Rh₂Sn₃Pb [Fmm2] (at 6 GPa) was studied in r2SCAN, where its theoretical band gap E_g equals 0.00 eV.

Within HISS, SrAuSi [P6₃/mmc] is found to have a theoretical band gap E_g of 0.00 eV.

In the lab, KInSe2 (C2/c) shows a band gap of 2.71 eV (film, UV/visible spectroscopy). Within r2SCAN, KInSe2 [I-4m2] (on the lattice of KInS2) is found to have a theoretical band gap E_g of 1.69 eV.

Experiment gives Mg0.5Zn0.5O (alloy) a band gap of 4.5 eV (film, metastable solid solution). Within rMGGAC, MgZnO2 [Pmmn] (+1.5% biaxial strain in the (100) plane) is found to have a theoretical band gap E_g of 3.19 eV.

EuCuGe₃ [I4mm] was studied in HSE06, where its theoretical band gap E_g equals 0.00 eV.

SbTe₃ [P4/mmm] was studied in N12-SX, where its theoretical band gap E_g equals 0.00 eV.

Within r2SCAN, LiRhS₂ [P3̄m1] is found to have a theoretical band gap E_g of 1.08 eV.

AuAg₃ [I4/mmm] ((001)-plane biaxial strain: -3%) was studied in HSE06, where its theoretical band gap E_g equals 0.00 eV.

Within r2SCAN, Ac2SeSBr2 [P-4m2] (+1.5% biaxial strain in the (001) plane, other dimensions held) is found to have a theoretical band gap E_g of 3.37 eV.

Experimentally, unstrained Cd3ZnO4 (alloy, Fm-3m) has an optical gap of 2.8 eV. Cd₃ZnO₄ [P4̄3m] ((110)-plane biaxial strain: +1%) was studied in WC, where its theoretical band gap E_g equals 0.00 eV.

Within r2SCAN, CsLaTe₂ [R3m] (uniaxial [112̄0] strain of +1.2%) is found to have a theoretical band gap E_g of 2.10 eV.

Within r2SCAN, InGaAl2Sb2As2 [Cm] (+1.2% uniaxial strain along [010]) is found to have a theoretical band gap E_g of 0.60 eV.

LuHOSe [P21/m] was studied in r2SCAN+D3(BJ), where its theoretical band gap E_g equals 2.57 eV.

Within PBE0, gallium arsenate [C222₁] is found to have a theoretical band gap E_g of 6.26 eV.

SrCa₃S₄ [P4/mmm] (uniaxial [110] strain of +1.5%) was studied in DD-r2SCANH, where its theoretical band gap E_g equals 4.20 eV.

LuIn₂GaO₆ [P6̄m2] was studied in CAM-B3LYP, where its theoretical band gap E_g equals 6.27 eV.